* ZrVSe4 in Pc, +1.6% biaxial strain in the (001) plane: HSEsol calculated electronic band gap 0.00 eV
* HfO2 (hafnium(IV) oxide) in P-3m1: r2SCAN+rVV10 calculated smallest direct gap 5.482 eV; vs lab value: HfO2 (phase not stated): smallest direct gap 5.9 eV
* NaLaZr2O6 in Imm2, under biaxial strain of +3.6% in the (001) plane: SevenNet-0 (machine-learned potential) (remark: without LO-TO splitting) highest optical phonon frequency at Γ 717 cm-1
* Fe3Ni in Pm-3m, lattice fixed to that of Fe3Pt: PBEsol density of states within about 0.2 eV of the Fermi energy 1.238 states/eV per atom, average band velocity magnitude at EF 2.771 10⁵ m/s, spin polarization around the Fermi energy -71.40 %, max. atomic spin moment ms 2.648 μ_B
* rock salt hafnium(III) nitride in Fm-3m, under biaxial strain of +2.4% in the (001) plane: PBEsol calculated electronic band gap 0.00 eV; vs lab value: unstrained HfN (Fm-3m): band gap 0 eV (a metal, no gap)
* LiPbN in P42/mmc: PBE lowest optical-branch frequency at the BZ center (negative for an imaginary mode) -41.35 cm-1
* AlBP2 in P-6m2: r2SCAN+rVV10 V/N 21.4 Å³/atom
* InAl6P5As2 in Imm2: r2SCAN (remark: doubtful: it includes the strain energy of another functional's geometry) enthalpy of formation -0.65 eV per atom
* Al3B5N8 in Pmm2, at 3 GPa: HSE06@PBE calculated electronic band gap 4.32 eV
* TaNb2VO10 in Pm, [010] axis strained uniaxially by -1%: PBEsol+U (remark: doubtful: the differences between the cells may be largely numerical noise or rounding) electron effective mass 1.46 m0
* AlB2-type tantalum diboride: PBE lattice parameter a 3.101 Å, lattice constant c 3.326 Å, mass per unit volume 12.14 g/cm³, mean nearest-neighbour distance 2.008 Å; vs lab value: a = 3.078 Å (hexagonal), density 12.54 g/cm³ (hexagonal, theoretical density from lattice)
* YIn2N3 in P-3m1: PET-OMat-S (machine-learned potential) enthalpy of formation -0.43 eV per atom
* Ge2SiN4 in I-42d, under biaxial strain of -2% in the (001) plane: PBEsol electron effective mass 0.31 m0
* SiO2 in P6322, +1.2% biaxial strain in the (10-10) plane: non-SCC DFTB (tight binding) strain energy Es 2.506 meV/atom, average in-plane normal stress (+ tensile, − compressive) 2.253 GPa
* ordered Si1.5Ge0.5C in P3m1, at 20 GPa: r2SCAN density of states within about 0.4 eV of the Fermi energy 0.158 states/eV per atom
* Cd4CuGaO6 in P2/m: revPBE+D3(BJ) (remark: doubtful) density of states within about 0.4 eV of the Fermi energy 0.135 states/eV per atom
* Li3AgO3 in P42/mnm: r2SCAN hole effective mass (harmonic mean over directions) 1.770 m0
* Mg5LaY4 in P4/mmm: optB88-vdW V/N 27.6 Å³/atom
* ordered Cd0.5Zn0.5S in P3m1, lattice fixed to that of CdZnSe2: PBEsol second-order elastic constant C33 79.36 GPa, second-order elastic constant C44 21.10 GPa, Poisson's ratio νH in the Hill approximation 0.223, longitudinal sound velocity vl (polycrystalline) 4.010 km/s, isotropic aggregate VS 2.395 km/s, ΘD (elastic) 269.1 K
* AgCu2Sn in P4/mmm: PBE calculated electronic band gap 0.00 eV
* VFeP2S6 in C2, under biaxial strain of +2% in the (001) plane: rVV10 maximum first-shell bond length around sulfur 2.096 Å, strain perpendicular to the (001) plane -1.051 %
* alpha-tungsten silicide, [001] axis strained uniaxially by -1.2%: PBE lowest optical-branch frequency at the BZ center (negative for an imaginary mode) 253.5 cm-1
* Mo2N (dimolybdenum nitride) in R-3m: PW91 density of states within about 0.2 eV of the Fermi energy 0.586 states/eV per atom, average band velocity magnitude at EF 3.970 10⁵ m/s
* Cu7AuIn4 in P-6m2, at 8 GPa: SevenNet-l3i5 (machine-learned potential) V/N 15.1 Å³/atom